[r2SCAN meta-GGA] Nb6RuPd (space group Pm-3): calculated energy gap = 0.00 eV
[r2SCANh] Ba16HfZr12Ti3O48 (space group I4mm): calculated energy gap = 4.02 eV
[r2SCAN+rVV10] Ca4Sb2Te (space group I-42d): calculated energy gap = 1.57 eV
[HSE06 hybrid DFT] LiLa2RuO6 (space group P21/c): calculated energy gap = 2.55 eV
[HSE06 hybrid DFT] Ta2SnO6 (space group C2/c, No. 15): calculated energy gap = 3.06 eV
[r2SCAN+rVV10] Zr2HfN3 (space group P-3m1, No. 164): calculated energy gap = 0.00 eV
[r2SCAN meta-GGA] Pt8Pd (space group I4/mmm, No. 139): calculated energy gap = 0.00 eV
[HSE06 hybrid DFT] Zn4CdSe4S (space group Imm2, No. 44): calculated energy gap = 2.30 eV
[HSE06 hybrid DFT] AuAlTeS (space group Cc): calculated energy gap = 2.28 eV
[HSE06 hybrid DFT] SnGe7 (space group P-43m, No. 215) (remark: without spin-orbit coupling): calculated energy gap = 0.13 eV; vs observed: SnGe7 (alloy, Fd-3m): band gap 0.46 eV (film, 295 K, photoluminescence peak)
[r2SCAN meta-GGA] Ta11CrN12 (space group R32, No. 155), non-spin-polarized: calculated energy gap = 0.00 eV
[HSE06 hybrid DFT] orthorhombic BaGe2: calculated energy gap = 0.93 eV; vs observed: band gap 1.0 eV (orthorhombic)
[r2SCAN+rVV10] InSbTe2 (space group R-3m, No. 166): calculated energy gap = 0.00 eV
[DFT-LDA] alpha-Sn2Pd: calculated energy gap = 0.00 eV; vs observed: band gap 0 eV (a metal, no gap)
[G0W0 with spin-orbit coupling] Tl2Cd5Se8 (space group I-4m2): calculated energy gap = 1.14 eV
[HSE06 hybrid DFT] Bi8Ni8YPr7 (space group F-43m, No. 216) (remark: 4f levels left out): calculated energy gap = 0.39 eV
[r2SCAN+rVV10] ScLuO2I2 (space group Pmm2, No. 25): calculated energy gap = 2.64 eV
[HSE06 hybrid DFT] Ca3SO6 (space group R-3, No. 148): calculated energy gap = 6.03 eV
[HSE06 hybrid DFT] Sc2GeTe4 (space group C2/m, No. 12): calculated energy gap = 0.80 eV
[r2SCANh] Be7ZnCd8O16 (space group I-4, No. 82): calculated energy gap = 2.49 eV
[r2SCAN meta-GGA] PdAgF4 (space group C2/m, No. 12): calculated energy gap = 0.43 eV
[GW (G₀W₀@r2SCAN)] β-Ga2Se3 (space group Cc, No. 9), start: r²SCAN: calculated energy gap = 2.49 eV; vs observed: band gap 2.28 eV (optical absorption edge)
[HSE06 hybrid DFT] scheelite-type NdAsO4 (remark: 4f levels left out): calculated energy gap = 6.23 eV
[HSE06 hybrid DFT] AlGaSe3 (space group Cc, No. 9): calculated energy gap = 2.51 eV